DFT results

formula  symmetry  system  experiment  theory  remark  computed band gap [eV]
lithium silver antimonide Li2AgSb  Cmcm  (100) surface, t_film = 12.1 Å  -  GGA-PBE  -  0.4
potassium lanthanum hafnium oxide KLaHf2O6  I-42m  -  -  HSE06@PBE  doubtful  6.0
aluminum phosphide AlP  -  (110)-oriented slab, ~8 Å thick, outermost P replaced by As  -  GGA-PBE  -  1.2
scandium gallium aluminum nitride ScGaAlN3  P3m1  (11-20) surface, t_film = 4.8 Å  -  GGA-PBEsol  -  1.4
Fe3Ni2 intermetallic  -  (110)-oriented slab, ~8 Å thick ({321} of the parent cubic lattice), outermost Fe replaced by Ru  -  GGA-PBEsol  -  0.0
indium gallium phosphide InGa2P3  Imm2  (010) surface, t_film = 11.8 Å  -  GGA-PBE  -  0.9
MoSiC2  P6_3mc  -  -  rev-vdW-DF2  -  0.0
Sc2Sb2SeTe5 (010)  Cm  t_film = 4.0 Å  -  HSE06 hybrid DFT  -  1.6
aluminum arsenide AlAs  -  (110) surface, t_film = 6.0 Å  bulk AlAs (F-43m): band gap 2.16 eV (298 K)  HSE06@PBE  -  0.9
NiPt intermetallic  R-3m  (11-20) surface, t_film = 4.0 Å  bulk Pt0.5Ni0.5 (alloy, disordered fcc, Fm-3m): band gap 0 eV (a metal, no gap)  GGA-PBEsol  -  0.0
TiGe2O6  C2  (001) surface, 17.6 Å film  -  HSE06 hybrid DFT  -  5.7
hafnium zirconium selenide HfZrSe4  C2/m  -  -  optB88-vdW  -  0.4
wurtzite InP  -  -  InP (P63mc): band gap 1.42 eV (nanostructure, 300 K, photoluminescence)  vdW-DF-cx  -  0.6
LaTaN2O  Fmmm  -  LaTaN2O (alloy, C2/m): band gap 1.9 eV (optical measurement)  PBE0@PBE  -  2.5
GeSn2N4  R3m  -  -  HSE06 hybrid DFT  -  1.1
Ga6P2As3Sb  Cm  -  -  r2SCAN meta-GGA  -  0.5
WMo6  C2/m  (001) surface, 5.2 Å film  -  r2SCAN meta-GGA  -  0.0
zirconium titanium nitride ZrTiN2  R-3m  -  -  optB86b-vdW  -  0.0
indium gallium selenide InGaSe2  P-3m1  nanosheet, 3L  -  PBE+D3  -  0.9
MoSeTe  P-3m1  nanosheet, 2L  -  DFT-LDA  -  0.5
WSTe  R3m  nanosheet, 2L  -  PBE0@PBE  -  1.3
Sr2Sb2BiP  Imma  -  -  HSE06 hybrid DFT  -  0.0
CsCl-type CoAl (110)  -  t_film = 12.0 Å  bulk CoAl (Pm-3m): band gap 0 eV (metallic, no gap)  revPBE  -  0.0
cobalt iridium silicide CoIr2Si6  Immm  -  -  DFT-LDA  -  0.0
PdPt2Au2Ag intermetallic  Amm2  -  -  WC  -  0.0
rutile VO2  P42/mnm  (100) surface, 11.3 Å film  bulk VO2 (monoclinic): band gap 0.7 eV (semiconducting phase below 67 C)  HSE06 hybrid DFT  -  0.0
magnesium cadmium mercury iodide Mg2CdHgI8  Pm  -  -  PBE+D3  -  1.9
Bi2Sb2SeTe5  Cm  (010) surface, 8.6 Å film  -  GGA-PBEsol  -  0.4
C  R-3m  sheet, 1 layer  C (graphene): band gap 0.5 eV (monolayer, film, epitaxial layer periodically bonded to SiC substrate, grown at 1360 C; not free-standing graphene, angle-resolved photoemission)  HSE06 hybrid DFT  -  0.0
gallium nitride GaN  -  -  band gap 3.3 eV (298 K)  r²SCAN+D3(BJ)  -  2.1
hafnium oxide HfO2  P4_2/nmc  (100) surface, t_film = 12.4 Å  bulk HfO2 (phase not stated): band gap 6.0 eV  HSE06@PBE  -  5.3
Ga3Al5Sb2As6  Cm  -  -  TPSS  -  0.8